Simulation summary

* Cs2MgS2O6 [R-3m, #166]: MACE-MPA-0+D3(BJ) (machine-learned potential) shear modulus (Hill average) 22.97 GPa, Young's modulus (Hill average) 58.92 GPa, elastic constant C11 109.1 GPa, elastic constant C12 46.49 GPa, elastic constant C13 25.97 GPa, elastic constant C33 44.03 GPa
* 1T-PtSe2 [P-3m1]: HSEsol calculated band gap 0.0 eV; vs lab value: PtSe2 (1T, P-3m1): band gap = 0.62 eV (film, bilayer, scanning tunneling spectroscopy)
* C54 TiSi2, [001] axis strained uniaxially by +3%: DFT (PBE) volume 14 Å³/atom; vs lab value: unstrained TiSi2 (Fddd): volume = 14.14 Å³/atom (diffraction)
* epsilon-Cu3Sn [Pmmn, #59], uniaxial strain ∥ [001]: -3%, transverse dimensions constant: DFT (PBEsol) density of states within about 0.2 eV of the Fermi level 0.257 states/eV per atom, energy relative to the unstrained cell 7.287 meV/atom, uniaxial stress, positive in tension -5.330 GPa
* Si3C2Ge [Imm2, #44]: optB88-vdW formation energy 0.1 eV/atom
* hexagonal close-packed Mn: DFT (PBE) volume 11 Å³/atom; vs lab value: Mn (I-43m): volume = 12.21 Å³/atom (298 K, diffraction)
* PbSi2 [P3m1, #156]: r2SCAN meta-GGA formation energy 0.4 eV/atom
* simple cubic As: DFT-LDA mean Fermi velocity 16.86 10⁵ m/s